[GW (G0W0 from PBEsol)] rock-salt CaSe [Fm-3m, No. 225], (001) plane strained biaxially by -1%: calculated band gap = 3.46 eV [experiment: unstrained CaSe (NaCl type, Fm-3m): band gap = 3.85 eV (single crystal, 2 K, indirect, X conduction band to Gamma valence band)]
[GGA-PBEsol] β-CdIn2Se4 [I-4, No. 82]: calculated band gap = 0.85 eV [experiment: band gap = 1.3 eV (β, indirect, absorption edge)]
[GW (G0W0 from PBE)] trigonal GeSi3 [P3m1, No. 156]: calculated band gap = 0.85 eV
[r²SCAN] tetragonal CdPb2S2Se [I4/mmm, No. 139]: calculated band gap = 0.32 eV
[GGA-PBE] tetragonal RuAl2 [I4/mmm, No. 139]: calculated band gap = 0.00 eV [experiment: RuAl2 (Fddd): band gap = 0.3 eV (polycrystal, 95% dense, Arrhenius fit of resistivity above 500 K)]
[GGA-PBE] TiNbWAl5 [P4/mmm]: calculated band gap = 0.00 eV
[GW (G0W0 from LDA)] diamond (C), under 8 GPa pressure: calculated band gap = 5.68 eV [experiment: C (diamond, Fd-3m) at ambient pressure: band gap = 5.6 eV (300 K)]
[GW (G0W0 from PBE)] alpha-KHF2 [I4/mcm]: calculated band gap = 11.24 eV
[HSE] cubic Zn4Se3S [P-43m, No. 215]: calculated band gap = 2.66 eV
[PBE+SOC] layered LiRhO2, (0001) plane strained biaxially by -1%: calculated band gap = 1.45 eV
[DFT-LDA] TiSi3C4 [P-4m2], +1% biaxial strain in the (001) plane: calculated band gap = 1.01 eV
[r²SCAN] tetragonal Hf2Pd [I4/mmm, No. 139], ε_biax = +1% in the (001) plane, all other strains zero: calculated band gap = 0.00 eV
[DFT-LDA] tetragonal AlCu [P4/nmm, No. 129], constrained to the TiCu lattice: calculated band gap = 0.00 eV [experiment: unstrained AlCu (body-centered orthorhombic): band gap = 0 eV (metallic, no gap)]
[HSE] tetragonal ScInN2 [P-4m2, No. 115]: calculated band gap = 2.38 eV
[AM05] cubic ZrGa2Al [Fm-3m, No. 225]: calculated band gap = 0.00 eV
[GW (G0W0 from PBEsol)] antifluorite K2Te: calculated band gap = 3.64 eV
[DFT-LDA] B1 KI: calculated band gap = 3.87 eV [experiment: optical gap = 5.8 eV (lowest absorption peak)]
[GGA-PBEsol] cubic CaF2, (111) plane strained biaxially by +2%: calculated band gap = 7.09 eV [experiment: unstrained CaF2 (Fm-3m): band gap = 12.0 eV]
[DFT-LDA] CdZn2SeTe2 [I-4m2]: calculated band gap = 0.79 eV
[rev-vdW-DF2] trigonal CaAlSiH [P3m1, No. 156]: calculated band gap = 0.38 eV
[r²SCAN] trigonal MgZnO2 [P3m1, No. 156], +4.5% [0001] uniaxial strain: calculated band gap = 2.19 eV [experiment: Mg0.5Zn0.5O (alloy): band gap = 4.5 eV (film)]
[r²SCAN0] tetragonal Ti2Pt2GeSi [P-4m2, No. 115], [001], [110] shear strain component = +2.25%: calculated band gap = 2.46 eV
[HSE06@PBE] B3 ZnO, under 3 GPa pressure: calculated band gap = 2.50 eV [experiment: ZnO (zinc blende, F-43m) at ambient pressure: band gap = 3.27 eV]
[GGA-PBEsol] rhombohedral MoTiC2 [R-3m, No. 166]: calculated band gap = 0.00 eV
[PBE0@PBE] rhombohedral K4ZnP2 [R-3m, No. 166]: calculated band gap = 2.35 eV
[r²SCAN+rVV10] tetragonal Al2PAs [P-4m2, No. 115]: calculated band gap = 1.52 eV
[GGA-PBEsol] tetragonal LiBSiO4 [I-4, No. 82], under 15 GPa pressure: calculated band gap = 7.21 eV
[r²SCAN] hexagonal HfN [P63/mmc, No. 194], constrained to the NbN lattice: calculated band gap = 0.00 eV [experiment: unstrained HfN (Fm-3m): band gap = 0 eV (a metal, no gap)]
[HSE06@PBE] rhombohedral Ca2AsBr [R-3m, No. 166]: calculated band gap = 2.21 eV
[GGA-PBE] face-centered cubic Na: calculated band gap = 0.00 eV [experiment: Na (bcc, Im-3m): band gap = 0 eV (a metal, no gap)]
[rev-vdW-DF2] B2 TiOs [Pm-3m, No. 221]: calculated band gap = 0.00 eV [experiment: band gap = 0 eV (B2, a metal, no gap)]
[DFT-LDA] AlB2-type TaB2 [P6/mmm]: calculated band gap = 0.00 eV [experiment: band gap = 0 eV (metallic, no gap)]